We ran r²SCAN+rVV10 on IrAu3 in I4/mmm and found that its mean atomic volume is 16.4 A^3/atom.

When AgF2 in P2_1/c is calculated with PET-OMat-S (machine-learned potential), the mean atomic volume is 15.9 A^3/atom. As measured, AgF2 (Pbca) has a volume of 13.80 Å³/atom (diffraction).

We ran SevenNet-l3i5 (machine-learned potential) on InAl5As3P3 in P3m1 and found that its mean atomic volume is 22.9 A^3/atom.

When Zr2S in P6_3/mmc (uniaxial strain ∥ [0001]: +0.75%) is calculated with HSEsol, the mean atomic volume is 19.8 A^3/atom.

We ran hybrid DFT (HSE06) on TiTa2Ru in F-43m (pressurized to 9 GPa) and found that its mean atomic volume is 15.5 A^3/atom.

When Hf2Zr3N4 in P-3m1 is calculated with SevenNet-0 (machine-learned potential), the mean atomic volume is 13.5 A^3/atom.

When Y2C electride is calculated with AM05, the mean atomic volume is 22.3 A^3/atom. Experiment gives it a volume of 22.71 Å³/atom (diffraction).

We ran hybrid DFT (HSE06) on CaAuP in Amm2 and found that its mean atomic volume is 21.1 A^3/atom. Experimentally, CaAuP (P63/mmc) has a volume of 20.47 Å³/atom (diffraction).

When Pb2Si3 in R-3m is calculated with DFT-PBEsol, the mean atomic volume is 27.4 A^3/atom.

We ran DFT (r2SCAN) on Ga5N2PSbAs in Cm and found that its mean atomic volume is 18.0 A^3/atom.

When Sc2C in R-3m is calculated with MS-B86bl, the mean atomic volume is 18.1 A^3/atom.

When CsRbSn2O3 in C2 is calculated with DFT-PBEsol, the mean atomic volume is 24.2 A^3/atom.

We ran DFT (LDA) on fcc Ir in Fm-3m (-0.75% uniaxial strain along [111]) and found that its mean atomic volume is 13.9 A^3/atom. In the lab, unstrained Ir (Fm-3m) shows a volume of 14.15 Å³/atom (diffraction).

When MgZn2WN4 in I-42m is calculated with DFT (r2SCAN), the mean atomic volume is 12.4 A^3/atom.

We ran PET-MAD-S 1.6 (machine-learned potential) on VTaGe4 in C2/m (at 20 GPa) and found that its mean atomic volume is 13.6 A^3/atom.

When orthorhombic WP2 (ε_biax = +2% in the (100) plane) is calculated with DFT (r2SCAN), the mean atomic volume is 15.2 A^3/atom. Experimentally, unstrained WP2 (Cmc21) has a volume of 14.64 Å³/atom (diffraction).

When K2YO6Cl in Fm-3m is calculated with SCAN+rVV10, the mean atomic volume is 11.9 A^3/atom.

We ran optB88-vdW on W6PtAg in Pm-3 and found that its mean atomic volume is 16.0 A^3/atom.

We ran DFT-PBEsol on RbK3Br4F4 in Amm2 and found that its mean atomic volume is 24.2 A^3/atom.

We ran DFT-PBEsol on sperrylite (PtAs2) and found that its mean atomic volume is 17.9 A^3/atom. Experimentally, it has a volume of 17.70 Å³/atom (diffraction).

When theta-Al2O3 in C2/m (+1.6% uniaxial strain along [100]) is calculated with rigid-ion Morse (force field), the mean atomic volume is 9.0 A^3/atom. In experiments on unstrained Al2O3 (C2/m), the volume is 9.37 Å³/atom (diffraction).

When Ti2HgBr4 in C2/m is calculated with DFT-PBEsol, the mean atomic volume is 27.9 A^3/atom.

When Rb2Ga2SeTe3 in C2 is calculated with DFT-PBEsol, the mean atomic volume is 35.0 A^3/atom.

We ran DFT (r2SCAN) on Sc3In2GaN6 in P-3m1 and found that its mean atomic volume is 11.5 A^3/atom.